DFT results

r2SCAN+SOC predicts that trirutile MgTa2O6 (+3% uniaxial strain along [110], other dimensions held) has a hole mass (harmonic mean over directions) of 2.142 m_e, an energy relative to the unstrained cell of 12.26 meV/atom and a uniaxial stress, positive in tension of 11.07 GPa.

DFT-LDA predicts that IrSnTe4 (P2/m) (remark: doubtful: it includes the strain energy of another functional's geometry) has a formation energy of -0.2 eV/atom.

DFT (PBEsol) gives hexagonal RbSrSb (P63/mmc) (on the lattice of KSrSb) an elastic constant C33 of 45.79 GPa, an elastic constant C44 of 23.37 GPa, a Poisson's ratio (Hill average) of 0.228, a longitudinal speed of sound in a polycrystal of 3.506 km/s, a transverse speed of sound in a polycrystal of 2.081 km/s and an elastic Debye temperature of 211.5 K.

TM gives Sr3AsClBr2 (P4/mmm) a volume of 33 Å³/atom.

DFT (PBEsol) predicts that monoclinic La4Ru4AlGa (C2) has a volume of 21 Å³/atom.

DFT (PBEsol) predicts that NaHg2GaS4 (I-42m) has a hole mass (harmonic mean over directions) of 0.329 m_e.

r2SCAN meta-GGA gives NbPt3 (Pmmn) a density of states within about 0.2 eV of the Fermi level of 0.558 states/eV per atom.

DFT (PBEsol) gives orthorhombic Ca2LiAuIn4 (Amm2) a volume of 23 Å³/atom.

revTPSS gives orthorhombic MnCr5 (Cmmm) a density of states within about 0.2 eV of the Fermi level of 0.982 states/eV per atom.

DFT-LDA gives 1T-HfS2 (P-3m1) an electron effective mass of 0.56 m_e.

optPBE-vdW gives tetragonal WRuNi2Ge2 (P4mm) a magnetic moment of 0.1 μB/atom.

DFT (PBEsol) gives fcc Zr a volume of 22 Å³/atom. Experiment gives Zr (Im-3m) a volume of 23.72 Å³/atom (diffraction).

r2SCAN meta-GGA predicts that monoclinic Pb3Zn3S2Se4 (Cm) has an electron effective mass of 0.47 m_e.

BEEF-vdW predicts that NbCoCu4 (F-43m) (+3% biaxial strain in the (001) plane) (remark: doubtful: the average over energy may be far from the value at the Fermi level itself, and can even change the other way) has a density of states within about 0.2 eV of the Fermi level of 0.403 states/eV per atom.

PET-MAD-S 1.6 (machine-learned potential) predicts that RbLiSiF6 (P312) has a formation energy of -3.4 eV/atom.

PBEsol+DMFT gives orthorhombic TaNb2Cr2N5 (Imm2) (at 10 GPa) a largest lasting moment of a d shell in the paramagnet of 2.397 μB and a largest instantaneous moment of a d shell of 2.790 μB.